Computed values

DFT (r2SCAN) run on orthorhombic yttrium cobalt arsenide Y₃Co₄As₄ [Immm] finished: lattice constant a = 3.863 angstrom, b = 3.974 angstrom, unit cell dimension c = 23.95 angstrom, crystallographic density Dx = 7.247 g/cc, mean nearest-neighbour distance = 2.468 angstrom
GAM run on rhombohedral intermetallic AgRh₂CoAl₄ [R3̄m] finished: N(E) within ~0.2 eV of EF = 0.528 states/eV per atom
DFT (PBEsol) run on orthorhombic intermetallic FeCo₄Cu₃ [Pmmm], biaxially strained by +2% in the (100) plane finished: lattice constant a = 3.398 angstrom, b = 3.649 angstrom, unit cell dimension c = 7.084 angstrom, crystallographic density Dx = 9.116 g/cc, mean nearest-neighbour distance = 2.451 angstrom, shortest center-to-vertex distance in the Fe coordination polyhedron = 2.460 angstrom
PET-OMat-S (machine-learned potential) run on CoNiAg2Al6 [Amm2] finished: frequency of the lowest Γ-point optical mode (negative values denote imaginary frequencies) = -78.89 cm-1
DFT (PBEsol) run on NbCu2 [Fd-3m] finished: atomic volume = 13.3 Å³/atom
WC run on hexagonal barium tantalum oxide Ba₄Ta₂O₉ [P6₃/m], under 12 GPa finished: calculated minimum direct band gap = 4.111 eV
DFT (r2SCAN) run on rhombohedral beryllium cadmium sulfide BeCd₄S₅ [R3m] finished: ΔEf = -0.79 eV per atom
hybrid DFT (HSE06) run on monoclinic intermetallic MnAu₃Al [P2₁/m] finished: ΔEf = -0.37 eV per atom
DFT (LDA) run on orthorhombic GeH₃Cl [Cmc2₁] finished: calculated minimum direct band gap = 4.183 eV
rMS-RPBEl run on tetragonal lead mercury telluride Pb₃HgTe₄ [P4/mmm] finished: calculated E_gap = 0.00 eV
hybrid DFT (HSE06) run on Sc4Sb2PS [P4/mmm] finished: bulk modulus K = 85 GPa
DFT (PBEsol) run on CuPt-ordered GaP₀.₅As₀.₅, under 0.5 GPa (remark: without LO-TO splitting) finished: highest-frequency Γ mode without LO–TO splitting = 353 cm-1
r2SCAN+D3(BJ) run on triclinic C₄H₅BrClN₃ [P1̄], under 1.5 GPa finished: atomic volume = 10.8 Å³/atom [experimental value: C4H5BrClN3 (P-1) at ambient pressure: volume 11.97 Å³/atom (158 K, diffraction)]
DFT (PBEsol) run on rhombohedral ordered LiMg₀.₅Cd₀.₅N [R3m] finished: CBM effective mass = 0.11 m0
GLLB-SC run on trigonal lead magnesium sulfide PbMgS₂ [P3m1], under 2 GPa finished: orientationally averaged effective hole mass (harmonic average) = 0.676 m0
DFT (PBEsol) run on monoclinic intermetallic Mg₂CuAu₃Zn₁₀ [Cm] finished: atomic volume = 15.3 Å³/atom